Simulation summary

At the r²SCAN level, Ti3Fe4Si (P4/mmm, No. 123) shows a formation energy of -0.34 eV/atom.

According to r²SCAN+rVV10, Si3AsP2Cl3 (P31m) has a density of 2.60 g/cm³, an energy above competing phases of 24 meV/atom and a cohesive energy of 3.86 eV/atom.

According to PBEsol with the coupling to phonons, Ca4Cu3H12 (Im-3m, No. 229) has a Sommerfeld coefficient γ of 8.60 mJ/(mol K²).

According to r²SCAN+rVV10, for the best-conducting or the mean polarisation, BaZnSbP (P4/nmm, No. 129) has an energy of the lowest plasmon for the best-conducting or the mean polarisation of 12.64 eV.

At the r²SCAN level, NaMo6Se6S2 (R-3, No. 148) shows a root-mean-square Fermi velocity of 1.41 10⁵ m/s and a ratio of the highest to the lowest plasma frequency of 1.11.

According to DD-r²SCANH with spin-orbit coupling, fluorite-type SrCl2 (Fm-3m) has a calculated band gap of 8.45 eV. Measurements on it find a band gap of 7.5 eV (Cl K and L2).

At the GGA-PBEsol level, LaNiC2 (Amm2) shows a phonon-limited resistivity at 300 K of 74.4 μΩ cm.

At the r²SCAN, from the optical spectrum level, Ba7Ir12B12 (R-3m, No. 166) shows a plasma energy of the free electrons of 1.64 eV.

At the optB86b-vdW level, CaHI (P4/nmm) shows a density of 4.01 g/cm³ and an energy above competing phases of -35 meV/atom. In experiments on CaHI (P4/nmm), the density is 3.76 g/cm³ (PbFCl type).

At the r²SCAN level, Ho2AlSi2 (Immm, No. 71) (remark: 4f levels left out) shows a calculated band gap of 0.00 eV.

According to HSE06+D3, ordered TlI0.5Br0.5 (Fm-3m, No. 225) has a net magnetic moment of 0.00 μB/atom.

According to GGA-PBEsol, V2C (vanadium hemicarbide) (Pnnm, No. 58) has a phonon-limited resistivity at 300 K of 29.8 μΩ cm.